First-principles data

Al4GaInP2Sb4 in Cm | PET-OMat-S (machine-learned potential) | volume 27.7 Å³ per atom
AsIn4PSb2 in I-4, +1% uniaxial strain along [001] | HSE06 hybrid DFT | volume 30.9 Å³ per atom
Cu2LuO4 in I4_1/a | HSE06 hybrid DFT | volume 10.6 Å³ per atom
ZrRuRh2B in P4/mmm | OFR2 | volume 13.7 Å³ per atom
sodium monouranate in I4/mmm | r²SCAN-L | volume 15.6 Å³ per atom [experiment: Na2UO4 (Pccn): volume = 14.49 Å³/atom (diffraction)]
CaPd2AsP3 in Imm2, +1.2% biaxial strain in the (001) plane | DFT (PBEsol) | volume 19.8 Å³ per atom
N3Nb2Ta in P6_3/mmc | SCAN | volume 10.7 Å³ per atom
Co2CuNb in Fm-3m, -0.75% biaxial strain in the (001) plane | HSE06 hybrid DFT | volume 12.0 Å³ per atom
Cd3PbSe4 in R3m | HSE06 hybrid DFT | volume 31.4 Å³ per atom
HfP2Si2Ta in P4mm | PET-OMAD-S (machine-learned potential) | volume 15.5 Å³ per atom
BeGe2N4Zn in I-4, at 3 GPa | DFT (PBEsol) | volume 10.1 Å³ per atom
C5Si2Sn in Amm2 | DFT (PBEsol) | volume 12.7 Å³ per atom